CrFeAs (P-62m) / r²SCAN / largest atomic magnetic moment 3.45 μ_B / magnetisation μ0M 0.31 T / unsigned degree of spin polarisation at EF 60 % / energy of the lowest non-ferromagnetic order relative to the ferromagnetic state -109 meV per magnetic atom [expt.: ordered moment = 1.11 μB (single crystal, for Cr, 2.5 K, single-crystal neutron diffraction)]
CaNi(SeO₃)₂ (P2₁/c) / r²SCAN+U / largest atomic magnetic moment 1.72 μ_B / magnetisation μ0M 0.00 T / energy of the lowest non-ferromagnetic order relative to the ferromagnetic state -14 meV per magnetic atom
BiMnO4 (I41/amd) / r²SCAN / largest atomic magnetic moment 1.43 μ_B / magnetisation μ0M 0.00 T / energy of the lowest non-ferromagnetic order relative to the ferromagnetic state -7 meV per magnetic atom
EuCuAs (P6₃/mmc) / r²SCAN+rVV10 / largest atomic magnetic moment 6.81 μ_B / magnetisation μ0M 1.32 T / unsigned degree of spin polarisation at EF 98 % / energy of the lowest non-ferromagnetic order relative to the ferromagnetic state 16 meV per magnetic atom [expt.: ordered moment = 6.95 μB (hexagonal BeZrSi-type, for Eu, 1.5 K, powder neutron diffraction), saturation moment per atom = 2.353 μB (hexagonal BeZrSi-type, single crystal, in a saturating field, 2 K, magnetometry)]
CoOsSbO6 (P42nm) / r²SCAN / largest atomic magnetic moment 2.57 μ_B / magnetisation μ0M 0.10 T / unsigned degree of spin polarisation at EF 46 % / energy of the lowest non-ferromagnetic order relative to the ferromagnetic state -77 meV per magnetic atom
Tl3CrBrCl4 (C2/c) / r²SCAN+U+rVV10 / largest atomic magnetic moment 3.44 μ_B / magnetisation μ0M 0.00 T / energy of the lowest non-ferromagnetic order relative to the ferromagnetic state -8 meV per magnetic atom
Co₂FeAl (I4/mmm) / r²SCAN / largest atomic magnetic moment 2.94 μ_B / magnetisation μ0M 1.28 T / unsigned degree of spin polarisation at EF 97 % / energy of the lowest non-ferromagnetic order relative to the ferromagnetic state 181 meV per magnetic atom [expt.: Co2FeAl (Fm-3m): saturation magnetisation = 1.23 T (bulk); CoFe0.5Al0.5 (Pm-3m): ordered moment = 2.68 μB (film, 10 nm, for Fe, 300 K, XMCD sum rules)]
YCoGa (Pnma) / r²SCAN / largest atomic magnetic moment 1.48 μ_B / magnetisation μ0M 0.00 T / unsigned degree of spin polarisation at EF 0.0 % / energy of the lowest non-ferromagnetic order relative to the ferromagnetic state -90 meV per magnetic atom
MnFeNi₂Sb₂ (P-4m2) / r²SCAN+rVV10 / largest atomic magnetic moment 4.00 μ_B / magnetisation μ0M 0.99 T / unsigned degree of spin polarisation at EF 26 % / energy of the lowest non-ferromagnetic order relative to the ferromagnetic state 46 meV per magnetic atom
Fe3ScO6 (Pna21) / r²SCAN / largest atomic magnetic moment 3.73 μ_B / magnetisation μ0M 0.00 T / energy of the lowest non-ferromagnetic order relative to the ferromagnetic state -299.5 meV per magnetic atom
Fe₂Br₅F (C2/c) / r²SCAN+U+rVV10 / largest atomic magnetic moment 3.78 μ_B / magnetisation μ0M 0.00 T / energy of the lowest non-ferromagnetic order relative to the ferromagnetic state -11 meV per magnetic atom
MnWCl₅ (C222₁) / r²SCAN+U+rVV10 / largest atomic magnetic moment 4.37 μ_B / magnetisation μ0M 0.00 T / energy of the lowest non-ferromagnetic order relative to the ferromagnetic state -179 meV per magnetic atom